C8H8O2S2 (P-1): calculated and measured properties

Volume. Calculations give 10.02 Å³/atom with r2SCAN+rVV10, 10.13 Å³/atom with r2SCAN+D3(BJ), 10.17 Å³/atom with rVV10 and 10.59 Å³/atom with HSE06+D3. Experiment gives 10.90 Å³/atom (293 K, diffraction).